First-principles data

SnF4 (I41/a) | r²SCAN | 5s orbital population per Sn atom (occupied states) 0.6 | normalized first moment of the occupied Sn 5s projected density of states about the VBM -5.78 eV | 5p orbital population per Sn atom (occupied states) 0.7 | normalized first moment of the occupied Sn 5p projected density of states about the VBM -3.45 eV | 2p orbital population per F atom (occupied states) 5.6 | normalized first moment of the occupied F 2p projected density of states about the VBM -1.66 eV
Au2InGaTe4 (I-42m) | HSE | calculated electronic band gap 0.00 eV
Cu2V2O7 (C2/m) | r²SCAN | average volume per atom 13.2 Å³/atom [measured: Cu2V2O7 (Fdd2): volume 12.71 Å³/atom (diffraction)]
Sr2CoPdO6 (P-1) | r2SCAN+U | energy above the convex hull 25 meV/atom | density ρ 5.87 g/cm³
Rb2LiUBr6 (Fm-3m) | r2SCAN+U | closest Li–Br contact distance 2.71 angstrom | closest U–Br contact distance 2.89 angstrom | closest Rb–Br contact distance 3.96 angstrom
Bi2MgO4 (P42/mbc) | r²SCAN | valence-band separation Ev1 − Ev2 0.00 eV
Zr2Pd2AgAuIn2 (P-4m2) | r²SCAN | position of the reflectivity dip 470 nm | reflectance at the local minimum of the reflection spectrum 39 %
Tl3Cd2MnF9 (P-3m1) | r2SCAN+U | 6s orbital population per Tl atom (occupied states) 1.9 | normalized first moment of the occupied Tl 6s projected density of states about the VBM -3.82 eV | 6p orbital population per Tl atom (occupied states) 0.4 | normalized first moment of the occupied Tl 6p projected density of states about the VBM -4.43 eV | 4d orbital population per Cd atom (occupied states) 9.9 | normalized first moment of the occupied Cd 4d projected density of states about the VBM -7.10 eV
FrPaBr6 (R-3m) | r2SCAN+rVV10 shifted to the HSE06 gap | photon energy at which the direct absorption coefficient reaches 1 μm⁻¹ 3.60 eV | calculated excess of the optical onset over the energy gap 0.25 eV | photon energy at which the direct absorption coefficient reaches 10 μm⁻¹ 3.66 eV | optical absorption coefficient for vertical transitions at a wavelength of 589 nm 0.00 per μm | photovoltaic efficiency limit of a 0.5 μm film from direct optical transitions 0.9 %
C20H12FeN8Pt (P-1) | r2SCAN+rVV10 | mh* (DOS) 5.2 m0 | effective valence band density of states (300 K) 3e+20 cm⁻³ | valence-band separation Ev1 − Ev2 0.01 eV
Ba2CrWO6 (I4/mmm) | r2SCAN+U | bulk modulus 127 GPa
Ti5SiSb3 (P63/mcm) | r²SCAN | mean Bader atomic volume of titanium 11.6 Å^3 | mean Bader atomic volume of silicon 19.2 Å^3 | mean Bader atomic volume of antimony 27.2 Å^3
La5Sc2Mg (I4mm) | r²SCAN (remark: metallic, and in good metals electrons carry most of the heat) | B/G ratio 2.07 | P-wave velocity VP 3.14 km/s | shear sound velocity 1.70 km/s | mean sound speed 1.90 km/s | ΘD 178 K | minimum lattice thermal conductivity 0.36 W/mK
C14H13BrN2OS (P-1) | r2SCAN+rVV10 shifted to the HSE06 gap | refractive index at 589 nm at 39° to the c axis 1.76 | refractive index n at 49° from [010] (λ = 589 nm) 1.83 | principal refractive index at 589 nm (20° from a) 2.11
FeRh5Ga2 (I4/mmm) | r²SCAN | real permittivity ε′ at 633 nm -6.5 | imaginary part of the dielectric function at 633 nm 30
Ca2Pt7ZnP3 (I-4m2) | r²SCAN | magnitude of e²qQ/h at the Zn site 0.471 MHz | maximum zinc nuclear quadrupole resonance (NQR) frequency 0.141 MHz